DFT results

At the DFT (PBE) level, RuSi2 (Fm-3m) shows a calculated band gap of 0.00 eV.

According to HSE06 hybrid DFT, a two-dimensional structure of FeBr2 (ferrous bromide) (bilayer, parallel stacking, Br above subsurface Br) has a net magnetization of 1.33 μB/atom.

According to DFT (PBE), ordered Hg0.5Zn0.5Se (R3m) has a lattice parameter a of 4.235 Å, a c-axis length of 20.91 Å, a density of 6.503 g/cm³, an average nearest-neighbor distance ⟨dNN⟩ of 2.544 Å and a Se–neighbour distance averaged over the 4 closest atoms of 2.604 Å.

At the DFT (PBE) level, CoHfPZr (P-1) (superlattice with a 2 + 2 repeat) shows an E_form of -0.95 eV/atom.

According to r2SCAN meta-GGA, a two-dimensional structure of CdI2 (cadmium(II) iodide) (two monolayers stacked with a 180° twist, iodine above deeper-lying iodine) has an E_vac − E_VBM of 6.58 eV.

According to GFN1-xTB (tight binding), zinc-blende GaP (F-43m) has a volume per atom of 22.5 Å³ per atom. In experiments on it, the volume is 20.24 Å³/atom (diffraction).

At the SevenNet-0+D3(BJ) (machine-learned potential) level, a two-dimensional structure of MoS2 (molybdenum(IV) sulfide) (double layer, interlayer rotation 180°, S–S eclipsed across the interface) shows a bilayer E_bind per unit area of 0.412 J m-2.

According to DFT (PBEsol), SrCaN (P2/m) (1 + 1 superlattice) has a density of electronic states g(E) within roughly 0.4 eV on either side of the Fermi level of 0.323 states/eV per atom.

At the r2SCAN+D3(BJ) level, C2NbSb (P63mc) shows a volume per atom of 18.3 Å³ per atom.

At the DFT-LDA level, CoNiSi4 (P4/mmm) (1 + 1 superlattice) shows a density of electronic states g(E) within roughly 0.4 eV on either side of the Fermi level of 0.189 states/eV per atom.

At the DFT-LDA level, BiGa2In2P2Sb (P3m1) (superlattice with a 2 + 2 repeat) shows a density of electronic states g(E) within roughly 0.4 eV on either side of the Fermi level of 0.229 states/eV per atom.

At the r2SCAN meta-GGA level, GeSiTiV (Pmmm) (superlattice with a 2 + 2 repeat) shows a Ge–neighbour distance averaged over the 12 closest atoms of 2.776 Å.

At the DFT-LDA level, a two-dimensional structure of InS (indium(II) sulfide) shows an EA of 4.92 eV.

According to PET-OMAD-S (machine-learned potential), α-moly disilicide (I4/mmm) has a volume per atom of 13.3 Å³ per atom. In experiments on MoSi2 (I4/mmm), the volume is 13.42 Å³/atom (diffraction).

At the AM05 level, ordered Cd0.5Zn0.25Hg0.25S0.5Se0.5 (R3m) (superlattice with a 1 + 1 repeat) (remark: doubtful: the gap is so narrow that the bands may be inverted) shows a directionally averaged hole effective mass (harmonic mean) of 0.136 m₀.

At the DFT (PBEsol) level, CsLuSe2 (R-3m) shows an E_form of -1.68 eV/atom.

At the TPSS level, B4CoFe2Ni (Pm) (superlattice with a 1 + 1 repeat) shows a net magnetization of 0.18 μB/atom.

At the MACE-MPA-0 (machine-learned potential) level, ordered In0.5Al0.5Sb (P3m1) shows a volume per atom of 33.0 Å³ per atom.

At the DFT (PBEsol) level, PdPtAs4 (C2) (2 + 2 superlattice) (remark: doubtful) shows a mean electronic dielectric constant ε∞ of 26.45 and a mean long-wavelength refractive index of 5.143.

According to PET-OMat-S (machine-learned potential), a sheet of BN (remark: doubtful: it includes the strain energy of another functional's geometry) has an E_form of -1.33 eV/atom.

According to DFT-LDA, CdCs2F6Pb (Fm-3m) (superlattice with a 1 + 1 repeat) has a directionally averaged hole effective mass (harmonic mean) of 0.757 m₀.

At the DFT (PBE) level, C2CsKPt (P2/c) (superlattice with a 2 + 2 repeat) shows a CBM effective mass of 0.35 m₀.

According to r2SCAN meta-GGA, ordered PbS0.25Se0.75 (Pmm2) (remark: doubtful: it includes the strain energy of another functional's geometry) has an E_form of -0.67 eV/atom.

According to DFT (PBEsol), YbRbSSe (R3m) has a volume per atom of 27.4 Å³ per atom.